Formula  Space group  System  Functional  Remark  Volume [Å³ per atom]  experiment
Ba2LaNbO6  C2/m  +1% uniaxial strain along [100]  HSE06  -  16  unstrained Ba2LaNbO6 (C2/m): volume = 15.61 Å³/atom (300 K, diffraction)
YGaCu2Te4  P2/m  -  r2SCAN+D3(BJ)-ATM  -  27  -
ScRuGe  P-62m  -  GGA-PBEsol  -  16  -
NiAu2Si  I-4m2  -  PET-OMat-S (machine-learned potential)  -  15  -
FeRh4  I4/m  -  GGA-PBEsol  not the ground state  13  -
aluminum monoxycarbide (Al2CO)  I-42d  -  GGA-PBEsol  -  11  -
LaCuO3  R-3c  (10-10) biaxial strain, ε = -1%  r²SCAN  -  11  unstrained LaCuO3 (R-3c): volume = 11.54 Å³/atom (diffraction)
Cu3Rh  Immm  -  SevenNet-0 (machine-learned potential)  -  13  -